Computed values

[DFT (PBEsol)] K2Sb2Al2O7 (space group P-3m1) (remark: without LO-TO splitting): top optical phonon = 987 cm⁻¹
[DFT (PBE)] CrIr3 (space group Pm-3m) (remark: without LO-TO splitting): top optical phonon = 179 cm⁻¹
[DFT (PBE)] SrPbO2 (space group P4/mmm) (remark: without LO-TO splitting): top optical phonon = 233 cm⁻¹
[DFT-LDA] 1T-TiSe2 (space group P-3m1) (remark: without LO-TO splitting): top optical phonon = 303 cm⁻¹
[DFT (PBEsol)] Ga-I, uniaxial [010] strain of -1% (remark: without LO-TO splitting): top optical phonon = 239 cm⁻¹ [experiment: unstrained Ga (Cmce): highest zone-centre phonon = 246 cm⁻¹ (Raman scattering)]
[DFT (PBEsol)] 9R Li (space group R-3m), uniaxial [0001] strain of +1% (remark: without LO-TO splitting): top optical phonon = 275 cm⁻¹
[r2SCAN meta-GGA] wurtzite MgO (space group P63mc), uniaxial [0001] strain of +2.4% (remark: without LO-TO splitting): top optical phonon = 541 cm⁻¹ [experiment: unstrained MgO (rocksalt, Fm-3m): highest zone-centre phonon = 401 cm⁻¹ (powder, IR absorption)]
[PET-OMat-S (machine-learned potential)] Co4NiSi10 (space group C2/m) (remark: without LO-TO splitting): top optical phonon = 382 cm⁻¹
[DFT (PBE)] ScCuTe2 (space group P3m1), uniaxial [11-20] strain of -1% (remark: without LO-TO splitting): top optical phonon = 220 cm⁻¹
[DFT (PBEsol)] β-NaS, under biaxial strain of +1.5% in the (11-20) plane (remark: without LO-TO splitting): top optical phonon = 438 cm⁻¹ [experiment: unstrained NaS (P63/mmc): highest zone-centre phonon = 450 cm⁻¹ (powder, Raman)]
[DFT (PBEsol)] half-Heusler LiZnP, ε = +2.25% along [110], all other strain components zero (remark: without LO-TO splitting): top optical phonon = 371 cm⁻¹ [experiment: unstrained LiZnP (F-43m): highest zone-centre phonon = 363 cm⁻¹ (Raman scattering)]
[MACE-MPA-0 (machine-learned potential)] cubic CaF2, uniaxial [001] strain of -0.5% (remark: without LO-TO splitting): top optical phonon = 293 cm⁻¹ [experiment: unstrained CaF2 (fluorite, Fm-3m): highest zone-centre phonon = 323 cm⁻¹ (single crystal, 300 K, Raman spectroscopy)]
[PBE+D3(BJ)] SnSb2O4 (space group R-3m) (remark: without LO-TO splitting): top optical phonon = 347 cm⁻¹
[r2SCAN+rVV10] rhombohedral graphite (C), under biaxial strain of +1% in the (0001) plane (remark: without LO-TO splitting): top optical phonon = 1532 cm⁻¹ [experiment: unstrained C (diamond, Fd-3m): highest zone-centre phonon = 1332 cm⁻¹ (single crystal, T2g, Raman)]
[CHGNet 0.3.0 (machine-learned potential)] NaCl-type LaAs, under biaxial strain of -2.4% in the (001) plane (remark: without LO-TO splitting): top optical phonon = 95 cm⁻¹
[revPBE+D3(BJ)] 2H-AlP, under biaxial strain of +1% in the (0001) plane (remark: without LO-TO splitting): top optical phonon = 443 cm⁻¹
[revPBE+D3(BJ)] CuAu-ordered GaAlN2, uniaxial [001] strain of -3% (remark: without LO-TO splitting): top optical phonon = 703 cm⁻¹
[DFT (PBEsol)] HfTi3O8 (space group Cmmm), under biaxial strain of -1% in the (001) plane (remark: without LO-TO splitting): top optical phonon = 818 cm⁻¹
[PET-MAD-S 1.6 (machine-learned potential)] SrCaF4 (space group P4/mmm) (remark: without LO-TO splitting): top optical phonon = 371 cm⁻¹
[GFN1-xTB (tight binding)] TiO2(B) (space group C2/m), at 6 GPa (remark: without LO-TO splitting): top optical phonon = 792 cm⁻¹ [experiment: TiO2 (C2/m): highest zone-centre phonon = 857 cm⁻¹ (nanostructure, Raman spectroscopy)]
[SevenNet-0+D3(BJ) (machine-learned potential)] MoCrS4 (space group P-6m2) (remark: without LO-TO splitting): top optical phonon = 426 cm⁻¹
[PET-OMat-S (machine-learned potential)] La2FeAl3 (space group R-3m) (remark: without LO-TO splitting): top optical phonon = 298 cm⁻¹
[PET-OMat-S (machine-learned potential)] CsCl-type AuZn, at p = 8 GPa (remark: without LO-TO splitting): top optical phonon = 157 cm⁻¹
[SevenNet-l3i5 (machine-learned potential)] Sc2InGaO6 (space group P-3m1) (remark: without LO-TO splitting): top optical phonon = 599 cm⁻¹
[PET-OMat-S (machine-learned potential)] hcp Cu, under biaxial strain of +1.2% in the (11-20) plane (remark: without LO-TO splitting): top optical phonon = 232 cm⁻¹
[PET-OMAD-S (machine-learned potential)] Zr2CN (space group P4/mmm) (remark: without LO-TO splitting): top optical phonon = 547 cm⁻¹
[PET-OMat-S (machine-learned potential)] AuCuSn2 (space group P-31m) (remark: without LO-TO splitting): top optical phonon = 204 cm⁻¹
[GFN1-xTB (tight binding)] MoSSe, 2D sheet, biaxially strained in plane by -3% (remark: without LO-TO splitting): top optical phonon = 388 cm⁻¹
[MACE-MPA-0 (machine-learned potential)] FeIr6Pd (space group P4/mmm) (remark: without LO-TO splitting): top optical phonon = 198 cm⁻¹
[Tersoff (force field)] SiGe (space group P3m1), +3% biaxial strain in (0001), no Poisson relaxation (remark: without LO-TO splitting): top optical phonon = 478 cm⁻¹ [experiment: Si0.5Ge0.5 (diamond-type random alloy, Fd-3m): highest zone-centre phonon = 490 cm⁻¹ (film, 300 K, Raman scattering)]
[DFT (PBEsol)] zinc blende ZnS, under biaxial strain of -3.6% in the (001) plane (remark: without LO-TO splitting): top optical phonon = 301 cm⁻¹ [experiment: unstrained ZnS (F-43m): highest zone-centre phonon = 277.5 cm⁻¹ (16 K, Raman scattering)]
[DFT (PBE)] HgCd2SeTe2 (space group I-4m2) (remark: without LO-TO splitting): top optical phonon = 153 cm⁻¹